With r²SCAN+rVV10 shifted to the HSE06 gap, we obtain for Cs2Ag2CaCl6 (space group C2/m, #12) a refractive index at 589 nm (at 9° from c) of 1.73, a refractive index at 589 nm (along b) of 1.74 and a refractive index at 589 nm (nearly perpendicular to the bc plane) of 1.78.
With HSE06, we obtain for C10H10N4O (space group Cc, #9) a calculated least direct gap of 3.29 eV and a calculated band gap with spin-orbit coupling of 3.29 eV.
Experimentally, EuZnGe (P63/mmc) has a saturation moment per atom of 2.333 μB (hexagonal ZrBeSi-type, single crystal, in a saturating field, 1.8 K, SQUID magnetometry). With r2SCAN, we obtain for EuZnGe (space group P63/mmc) a net magnetic moment of 2.34 μB per atom.
With r2SCAN, we obtain for YbZn2As2 (space group P-3m1, #164) a wavelength (dip in reflectance) of 720 nm and a reflectance (dip in reflectance) of 31 %.
With r2SCAN, we obtain for CsZnGaF6 (space group Imma, #74) a mean electron effective mass of 0.49 electron masses.
With r2SCAN, we obtain for Ag4Au2Sn (space group C2/m, #12) a nearest neighbours (Au–Sn) of 2.80 Å and a nearest neighbours (Ag–Ag) of 2.83 Å.
With r2SCAN, we obtain for Co6Pt12Cu (space group R-3, #148) a formation energy of -0.10 eV per atom.
With r2SCAN, we obtain for Na2Sb(SO4)F3 (space group Cmce) a hole mass (along c) of 6.4 m_e, a hole mass (along b) of 7.9 m_e and a hole mass (along a) of 23 m_e.
With r2SCAN, we obtain for Fr3LiF4 (space group C2/m, #12) a volume of 23.9 Å³ per atom.
With r2SCAN, we obtain for In6Ga5Sn (space group C2/m) a states at the Fermi level of 0.42 per eV per atom.
Calculations on SrHg2CdF8 (space group I-4m2, #119) with r²SCAN shifted to the HSE06 gap yield a refractive index at 589 nm (across c) of 1.66 and a refractive index at 589 nm (along c) of 1.67.
Calculations on CH3NdO7S (space group P43, #78) with r²SCAN+rVV10 yield a nearest neighbours (H–O) of 0.97 Å, a nearest neighbours (H–C) of 1.10 Å, a nearest neighbours (C–O) of 1.26 Å, a nearest neighbours (S–O) of 1.46 Å and a nearest neighbours (Nd–O) of 2.36 Å.
Calculations on Hf3RuN (space group Cmcm, #63) with r2SCAN yield a unscreened plasma energy of free electrons of 2.70 eV, a least unscreened plasma energy over polarisations of 1.73 eV, a lowest plasmon of 15.13 eV, a sunlight absorbed by an opaque piece of 47 %, a daylight through a 10 nm film of 25 % and a width of hyperbolic range of 0.00 eV.
With r2SCAN, we obtain for ZrVAg (space group P4/nmm, #129) a field gradient Vzz (Zr) of -2.76 ×10²¹ V/m², a field gradient's asymmetry (Zr) of 0.32, a quadrupole coupling size (Zr) of 11.8 MHz, a highest NQR line (Zr) of 3.46 MHz, a field gradient Vzz (V) of 2.04 ×10²¹ V/m² and a field gradient's asymmetry (V) of 0.99.
With r²SCAN+rVV10, we obtain for K2TlTeS (space group P21/m, #11) a colour CIELAB (L*) of 51, a colour CIELAB (a*) of -1, a colour CIELAB (b*) of -4 and a colour CIELAB (C*) of 4.
With r²SCAN+rVV10, we obtain for AgGaSnTe4 (space group I-4, #82) a field gradient Vzz (Ag) of 0.25 ×10²¹ V/m², a field gradient's asymmetry (Ag) of 0.00, a field gradient Vzz (Ga) of 1.62 ×10²¹ V/m², a field gradient's asymmetry (Ga) of 0.00, a quadrupole coupling size (Ga) of 6.71 MHz and a highest NQR line (Ga) of 3.36 MHz.